Task: estimate the PBEsol result for Mg3ZnCd6In6 [P1].
Answer: density ρ 7.100 g/cm³, mean nearest-neighbor separation 3.064 Å, cell parameter a 5.537 Å, unit-cell parameter b 8.246 Å, length of lattice vector c 8.277 Å and average distance from Mg to its 12 nearest neighbors 3.157 Å

Task: estimate the PBEsol result for PtFeCoNi5 [Immm].
Answer: density ρ 11.20 g/cm³, mean nearest-neighbor separation 2.502 Å, cell parameter a 5.004 Å, unit-cell parameter b 5.011 Å, length of lattice vector c 7.133 Å and average distance from Ni to its 12 nearest neighbors 2.510 Å

Q: What does PBEsol give for Mo2CoW [C2/m]?
A: The density ρ is 12.62 g/cm³, the mean nearest-neighbor separation is 2.557 Å, the cell parameter a is 5.335 Å, the unit-cell parameter b is 8.403 Å, the length of lattice vector c is 5.353 Å and the ∠(a, c) of the conventional cell is 107.7 degrees.

Q: What does r²SCAN give for Ga6AlIn5As3Sb9 [Cm]?
A: The density ρ is 5.430 g/cm³, the mean nearest-neighbor separation is 2.618 Å, the cell parameter a is 7.593 Å, the unit-cell parameter b is 13.15 Å, the length of lattice vector c is 14.55 Å and the ∠(a, c) of the conventional cell is 100.0 degrees.

Q: What does r²SCAN give for Ti2GeSiO8 [C2]?
A: The density ρ is 2.224 g/cm³, the mean nearest-neighbor separation is 1.698 Å, the cell parameter a is 7.835 Å, the unit-cell parameter b is 7.930 Å, the length of lattice vector c is 7.799 Å and the ∠(a, c) of the conventional cell is 90.06 degrees.

Task: estimate the PBE result for HfSi2N4 [Pm].
Answer: density ρ 5.475 g/cm³, mean nearest-neighbor separation 1.787 Å, cell parameter a 7.951 Å, unit-cell parameter b 3.086 Å, length of lattice vector c 7.990 Å and ∠(a, c) of the conventional cell 115.9 degrees

Task: estimate the LDA result for Pd2Pt4Ge3 [Amm2].
Answer: density ρ 15.16 g/cm³, mean nearest-neighbor separation 2.487 Å, cell parameter a 3.407 Å, unit-cell parameter b 11.57 Å, length of lattice vector c 6.730 Å and average distance from Pd to its 4 nearest neighbors 2.480 Å

Task: estimate the PBE result for Ca2SnO4 [Pbam].
Answer: density ρ 4.644 g/cm³, mean nearest-neighbor separation 2.179 Å, cell parameter a 5.793 Å, unit-cell parameter b 9.825 Å, length of lattice vector c 3.303 Å and average distance from Sn to its 6 nearest neighbors 2.133 Å
In the lab, Ca2SnO4 (Pbam) shows a = 5.754, b = 9.702, c = 3.266 Å (diffraction, on the paper's own axes).